Calculated properties

compound	space group	case	theory	remark	result	expt.
Mg2PdNi	P4/mmm	-	HSE	-	density of states within about 0.2 eV of the Fermi level 0.244 states/eV per atom	-
CrTiSiC3	P3m1	-	GGA-PBEsol	-	lowest optical phonon at the zone centre (negative if imaginary) 81.84 cm⁻¹	-
CaF2-type nickel disilicide	-	-	LAK	-	volume 13.3 Å³/atom	volume 13.17 Å³/atom (diffraction)
YRh2NiB	P4/mmm	+2% strain along [100], no Poisson relaxation	GGA-PBEsol	-	lowest optical phonon at the zone centre (negative if imaginary) 77.32 cm⁻¹	-
CaPtIn5	P4/mmm	-	DFT-LDA	-	volume 22.4 Å³/atom	-
Hf2NbV5S12	P1	-	vdW-DF3-opt1	-	theoretical band gap 0.46 eV	-
FeIr7	Fm-3m	pressure: 15 GPa	BEEF-vdW	not the ground state	volume 13.8 Å³/atom	-
Ag2ZnSiTe4	I-42m	-	r²SCAN	-	mean electron mass 0.09 m_e	-
LaCrO3	R-3c	-	SCAN+rVV10	not the ground state	largest spin moment on one atom 2.757 μB	LaCrO3 (Pnma): ordered moment 2.8 μB (powder, for Cr, neutron diffraction)
Pt5S3Se5Te2	P3m1	biaxially strained by -1% in the (0001) plane	rVV10	-	theoretical band gap 0.00 eV	-
Ce2Co2Si3Ge3	C2	-	SOGGA11	-	energy of mixing from CeCoGe3 and CeCoSi3 in the I4mm structure -1.216 meV/atom	-
Ba3SrTa2Se9	P-3m1	-	MACE-MPA-0 (machine-learned potential)	-	elastic constant C44 14.30 GPa; Poisson's ratio (Hill average) 0.299; longitudinal speed of sound in a polycrystal 3.110 km/s; transverse speed of sound in a polycrystal 1.666 km/s; elastic Debye temperature 174.8 K	-
LaCuSi	P6_3/mmc	using the LaZnSi cell parameters	HSE	-	theoretical band gap 0.00 eV	-
CdHg5S2Te4	P3m1	-	r²SCAN	without LO-TO splitting	top optical phonon 258 cm-1	-
LaPtNiSn	R3m	-	PET-OMat-S (machine-learned potential)	-	bulk modulus 85 GPa	-
AlPTe3Se	P1	-	GGA-PBEsol	-	volume 29.7 Å³/atom	-
Zr2RuHg	P4/mmm	-	optB86b-vdW	-	volume 19.3 Å³/atom	-
HfZn	P4/mmm	using the TiZn cell parameters	r2SCAN+SOC	-	theoretical band gap 0.00 eV	-
Ba4CaTe5	I4/mmm	-	rVV10	-	theoretical band gap 1.42 eV	-
La2Pd2GeAs	P-6m2	pressure: 2 GPa	PET-OMat-S (machine-learned potential)	without LO-TO splitting	top optical phonon 205 cm-1	-
Ta10MoW	C2/m	-	r²SCAN	-	volume 17.6 Å³/atom	-
CsCl-type MnPd	-	biaxially strained by -1% in the (110) plane	r²SCAN	not the ground state	theoretical band gap 0.00 eV	unstrained MnPd (P4/mmm): band gap 0 eV (metallic, no gap)
CuPt	P4/mmm	-	HSE12s	-	theoretical band gap 0.00 eV	-
Sr5Te2S2Se	C2/m	-	GGA-PBEsol	-	static permittivity 12.4	-
Ti3PbB	Pm-3m	using the Ti3GaB cell parameters	DFT-LDA	-	density of states within about 0.2 eV of the Fermi level 0.716 states/eV per atom; largest spin moment on one atom 0.000 μB	-
TaMn2S6	C2/m	-	GGA-PBEsol	-	net moment 0.58 μB/atom	-
LiZrPtIn	F-43m	-	r²SCAN	-	volume 17.2 Å³/atom	-
CdCrF6	R-3	-	B1WC	-	theoretical band gap 2.46 eV	-
Sc2BiGaO	P4/mmm	-	GGA-PBEsol	doubtful: the cell and its end members may not have kept one structure	energy of mixing from Sc3GaO and Bi3GaO in the Pm-3m structure 28.21 meV/atom	-
SrLuAuSTe2	Cmcm	-	GGA-PBEsol	-	volume 25.9 Å³/atom	-
LaPtIn3	I4mm	biaxially strained by -1% in the (001) plane	GGA-PBEsol	without LO-TO splitting	top optical phonon 193 cm-1	-
Ga5PAsSb3	R3m	uniaxially strained by +1% along [11-20]	GGA-PBEsol	-	lowest optical phonon at the zone centre (negative if imaginary) 34.48 cm⁻¹	-